Calculated properties

* Li2HfCl6 (space group R-3), -2% uniaxial strain along [11-20]: r2SCAN+rVV10 volume per atom 21.9 Å3/atom
* orthorhombic CdMg2S2Se (space group Imm2): DFT (r2SCAN) volume per atom 24.6 Å3/atom
* triclinic CsTlCu2BrCl3 (space group P1): PET-OMAD-S (machine-learned potential) volume per atom 30.8 Å3/atom
* tetragonal Al5P2As3 (space group I-4m2), 6 GPa: WC volume per atom 20.5 Å3/atom
* alpha′-Ag3In (space group Pm-3m), -0.5% uniaxial strain along [111]: AM05 (remark: doubtful: the k-mesh, or the interpolation on it, may be too coarse) volume per atom 17.7 Å3/atom; vs measured: unstrained Ag3In (Pm-3m): volume 17.79 Å³/atom (diffraction)
* Cd2Hg2Zn3Te7 (space group R3m): SOGGA volume per atom 31.2 Å3/atom
* trigonal MgYIr2Ga2 (space group P-3m1), (0001) in-plane biaxial strain of +2%: DFT (r2SCAN) volume per atom 17.9 Å3/atom
* monoclinic BaAs3 (space group P21/c): hybrid DFT (HSE06) volume per atom 29.1 Å3/atom
* monoclinic AsTeCl (space group C2/m): rVV10 volume per atom 28.1 Å3/atom
* orthorhombic Mg4SSeTe2 (space group Amm2): DFT-LDA volume per atom 27.7 Å3/atom
* CuAlS2 (space group P3m1): DFT (r2SCAN) volume per atom 16.4 Å3/atom; vs measured: CuAlS2 (I-42d): volume 18.57 Å³/atom (diffraction)
* cubic HfRuIrAl (space group F-43m): DFT (PBEsol) volume per atom 15.0 Å3/atom
* orthorhombic SnPtO4 (space group Fdd2): DFT (r2SCAN) volume per atom 11.5 Å3/atom
* Sn2PtSe6 (space group P-31m), +1.5% biaxial strain in the (0001) plane: DFT-LDA volume per atom 23.5 Å3/atom
* orthorhombic ScGaN2 (space group Amm2): DFT (PBEsol) volume per atom 10.4 Å3/atom
* BSi2As (space group I-42d), +1% biaxial strain in the (100) plane: SOGGA volume per atom 16.2 Å3/atom
* cubic HfFe5 (space group F-43m), 5 GPa: optPBE-vdW volume per atom 12.8 Å3/atom
* Na2PbS2 (space group P-3m1): WC volume per atom 24.4 Å3/atom
* hexagonal BaZnGe (space group P-6m2): DFT (PBEsol) volume per atom 26.5 Å3/atom; vs measured: BaZnGe (P63/mmc): volume 27.68 Å³/atom (diffraction)
* tetragonal Y6Zn2Al3In (space group I4mm): PET-OMat-S (machine-learned potential) volume per atom 23.8 Å3/atom
* tetragonal YAgCu (space group I4mm): r2SCAN+SOC volume per atom 19.4 Å3/atom
* TiV5Al2C4 (space group P3m1): DFT (PBEsol) volume per atom 11.0 Å3/atom
* monoclinic LaYSc2Au4Si4 (space group C2/m): DFT (PBEsol) volume per atom 19.3 Å3/atom
* CoP2O6 (space group P-31m): DFT (PBEsol) (remark: not the ground state) volume per atom 8.6 Å3/atom; vs measured: CoP2O6 (C2/c): volume 11.84 Å³/atom (diffraction)
* hexagonal Li3Sb (space group P63/mmc): BEEF-vdW volume per atom 19.6 Å3/atom; vs measured: volume 19.88 Å³/atom (diffraction)
* tetragonal Ti4RhAu3 (space group I4/mmm): optPBE-vdW volume per atom 16.4 Å3/atom
* tetragonal IrPt4 (space group I4/m): MS-B86bl volume per atom 14.7 Å3/atom
* monoclinic YScAg4 (space group C2/m), (010) in-plane biaxial strain of +1%: hybrid DFT (HSE06) volume per atom 20.4 Å3/atom
* Ga7P2As3Sb2 (space group R3m): DFT (PBEsol) volume per atom 23.5 Å3/atom
* rhombohedral Y2Sc3In2N7 (space group R3m), (0001) in-plane biaxial strain of -1.5%: PET-OMat-S (machine-learned potential) volume per atom 12.6 Å3/atom
* rhombohedral Sn2Si2Ge (space group R3m), -1.6% [0001] uniaxial strain: DFT (PBEsol) volume per atom 25.8 Å3/atom
* monoclinic SO2 (space group P21), 3 GPa: r2SCAN+D3(BJ) volume per atom 14.8 Å3/atom; vs measured: SO2 (Aea2) at ambient pressure: volume 18.45 Å³/atom (143 K, diffraction)